Simulation summary

Calculations on tetragonal BaLaFe₂O₅ (P4/mmm) (spins ferromagnetic) with MS-B86bl yield a net spin moment of 0.9 μ_B/atom.

With optB86b-vdW, we obtain for tetragonal MnIr₂Al₃ (P4/mmm) (-3.6% biaxial strain in the (110) plane) a net spin moment of 0.2 μ_B/atom.

Calculations on UAsS (I4/mmm) with DFT (r2SCAN) yield a net spin moment of 0.8 μ_B/atom. When UAsS (P4/nmm) is measured, the saturation moment per atom is 0.39 μB (4.2 K, spontaneous moment from easy-axis magnetisation).

With DFT (PBEsol), we obtain for orthorhombic MnPd₅ (Amm2) a net spin moment of 0.8 μ_B/atom.

Calculations on orthorhombic MnPt₇ (Cmmm) with mBEEF yield a net spin moment of 0.6 μ_B/atom.

With PBEsol+SOC, we obtain for Hf2VS6 (R-3) (-3% biaxial strain in the (0001) plane) a net spin moment of 0.1 μ_B/atom.

Calculations on trigonal Na₂BaMnP₂O₈ (P3̄m1) with DFT (PBEsol) yield a net spin moment of 0.4 μ_B/atom.

With rev-vdW-DF2, we obtain for trigonal HfTiVTe₆ (P3m1) (+1.6% biaxial strain in the (0001) plane) a net spin moment of 0.1 μ_B/atom.

With DFT (PBEsol), we obtain for tetragonal La₅TiSe₄ (I4/m) a net spin moment of 0.3 μ_B/atom.

Calculations on monoclinic Ca₂RhZnO₆ (C2/m) (at 10 GPa) with MGGAC yield a net spin moment of 0.3 μ_B/atom.

With r2SCAN+rVV10, we obtain for rhombohedral CdCr₂VO₆ (R3) (R3 order with 100% unlike pairs) a net spin moment of 0.7 μ_B/atom.

With rMGGAC, we obtain for VSn3S2Se6 (P2/m) (remark: doubtful: the run may have ended in a false, metastable or unconverged electronic or spin state) a net spin moment of 0.1 μ_B/atom.